Computed values

According to HSE03, an isolated sheet of InTe (double layer, interlayer rotation 180°, Te–Te eclipsed across the interface) has an electron affinity of 3.78 eV.
At the DFT (PBE) level, tetragonal AgIr [P4/nmm, #129] (2/2 SL) shows a θD from elastic constants of 286.6 K.
At the MS2 level, tetragonal CeLaTa₂SeS [P4mm, #99] (1/1 SL) shows a DOS within ~0.4 eV of EF of 1.257 states/eV per atom.
At the TPSS level, tetragonal CoNiAl₂ [P4/mmm, #123] shows a magnetization M of 0.21 μB/atom.
At the GW (G0W0 from PBE) level, trigonal AlBNAs [P3m1, #156] shows a calculated energy gap of 1.29 eV.
At the PET-OMAD-S (machine-learned potential) level, orthorhombic Au₂Pd₂In₃Sn [Pmm2, #25] shows a bulk modulus of 96 GPa.
According to DFT (PBE), AlAg [P4/nmm] (2 + 2 superlattice) has an average volume per atom of 17.0 Å³/atom. As measured, AlAg (R-3m) has a volume of 17.18 Å³/atom (diffraction).
At the DFT (PBE) level, rhombohedral ZrTaCN [R3m, #160] (remark: doubtful: it includes the strain energy of another functional's geometry) shows a formation enthalpy of -1.17 eV atom⁻¹.
According to BLYP, tetragonal NaAgCl₂ [P4/mmm, #123] (1/1 SL) has a total (electronic + ionic) dielectric constant of 12.9.
According to DFT-LDA, tetragonal BaSrTiRuO₆ [P4/mmm, #123] (2/2 SL) (remark: doubtful) has a magnetization M of 0.01 μB/atom.
At the r2SCAN meta-GGA level, monoclinic Co₂Ni₂GeSi₃ [Pm, #6] (remark: doubtful: it includes the strain energy of another functional's geometry) shows a formation enthalpy of -0.38 eV atom⁻¹.
At the DFT (PBEsol) level, monoclinic HfTiSi₂ [P2₁/c, #14] (2/2 SL) shows a DOS within ~0.4 eV of EF of 0.352 states/eV per atom.
At the PET-OMAD-S (machine-learned potential) level, trigonal HfZrTi₂Nb₂N₆ [P3m1, #156] (1/1 SL) shows a bulk modulus of 271 GPa.
According to r2SCAN meta-GGA, tetragonal LaPd₂GaSb [P4/nmm, #129] (1/1 SL) (remark: doubtful: it includes the strain energy of another functional's geometry) has a formation enthalpy of -0.98 eV atom⁻¹.
At the PBE+D3(BJ) level, InGaPSb [P3m1] shows a calculated energy gap of 0.00 eV.
At the PBE+D3 level, orthorhombic BaO₂ [Cmcm, #63] shows a mh* (harmonic average over directions) of 2.095 m_0.
At the DFT (PBE) level, a sheet of ZrSSe shows a calculated energy gap of 0.62 eV.
At the PET-OMat-S (machine-learned potential) level, cubic HfZrV₄ [F-43m, #216] (1/1 SL) shows an average volume per atom of 16.4 Å³/atom.
According to PBE+D2, In2MnNi [P4/mmm] has a DOS within ~0.4 eV of EF of 0.578 states/eV per atom, a spin polarization around the Fermi energy of -20.26 % and a maximum site-projected spin moment of 3.349 μB.
At the rev-vdW-DF2 level, a sheet of NbNI (two layers, turned 180°, I over I) shows a workfunction of 3.79 eV.
At the r2SCAN+D4 level, tetragonal Mg₄SSeTe₂ [P4mm, #99] (remark: doubtful) shows a mh* (harmonic average over directions) of 0.619 m_0.
According to DFT (PBE), hexagonal SiMoN₂ [P6₃/mmc, #194] (remark: doubtful: it includes the strain energy of another functional's geometry) has a formation enthalpy of 0.00 eV atom⁻¹.
According to r2SCAN meta-GGA, an isolated sheet of NbSe₂ (bilayer, 0° twist, Se atop Se) has a DOS within ~0.2 eV of EF of 0.864 states/eV per atom.
At the DFT (PBEsol) level, tetragonal PbHfO₃ [P4mm, #99] shows a mh* (harmonic average over directions) of 0.549 m_0.